DFT results

* BaZnO$_{2}$ (barium zincate) (R-3m, rhombohedral): DFT (PBEsol) atomic volume 22 Å3/atom; vs experiment: BaZnO2 (P3121): volume = 17.00 Å³/atom (diffraction)
* BaZrAs$_{2}$ (P6$_{3}$/mmc, hexagonal): DFT (PBEsol) theoretical energy gap 0.0 eV
* K$_{2}$BiSbS$_{2}$Te$_{2}$ (Pm, monoclinic), (3+3) SL: HSE06 hybrid DFT theoretical energy gap 1.4 eV
* AuO (C2/m, monoclinic): r2SCAN meta-GGA absorption edge at α = 10 μm⁻¹ 0.717 eV, optical reflectance for 589 nm light 37.29 %, optical constant n at 589 nm 3.338, k at 589 nm 1.572, optical constant n at 193 nm 1.934, k at 193 nm 1.451
* Zr$_{2}$TeSe (Pmc2$_{1}$, orthorhombic), (1+1) SL: PET-OMAD-S (machine-learned potential) atomic volume 22 Å3/atom
* Sr$_{4}$BiSbBr$_{2}$ (P2$_{1}$/m, monoclinic), (2+2) SL: r2SCAN50 theoretical energy gap 3.2 eV
* SrCaMg$_{4}$In$_{2}$O$_{2}$ (P4/mmm, tetragonal), (1+1) SL: MACE-MPA-0 (machine-learned potential) ΔH$_{f}$ -1.1 eV atom⁻¹
* LiNaTaNbSe$_{6}$ (Amm2, orthorhombic), (2+2) SL: AM05 theoretical energy gap 0.8 eV
* K$_{2}$Rh$_{2}$SeS$_{3}$ (Cm, monoclinic): HSEsol theoretical energy gap 2.1 eV
* CuCNSe (R3m, rhombohedral): HSE06 hybrid DFT atomic volume 21 Å3/atom
* WFeCo$_{4}$ (F-43m, cubic): PET-OMat-S (machine-learned potential) bulk modulus B$_{0}$ 191 GPa
* YLu (P-3m1, trigonal), (4+4) SL: r2SCAN meta-GGA ΔH$_{f}$ 0.0 eV atom⁻¹
* Sc$_{2}$HfTl (P4/mmm, tetragonal): DFT (PBEsol) elastic constant C$_{33}$ 96.98 GPa, elastic constant C$_{44}$ 74.45 GPa, highest zone-center phonon frequency of the computed cell 197.6 cm-1, Poisson's ratio from the Hill-averaged bulk and shear moduli 0.264, longitudinal acoustic velocity (polycrystalline average) 3.959 km/s, polycrystalline transverse sound velocity 2.242 km/s
* BSiGeAs (I212121), 1 + 1 superlattice: PET-MAD-S 1.6 (machine-learned potential) ΔH$_{f}$ 0.0 eV atom⁻¹
* Ba$_{4}$AgAuO$_{4}$F$_{2}$ (C2/m, monoclinic): HLE17 theoretical energy gap 3.8 eV
* MgZnO$_{2}$ (P4/mmm, tetragonal), (1+1) SL: rigid-ion Morse (force field) atomic volume 9 Å3/atom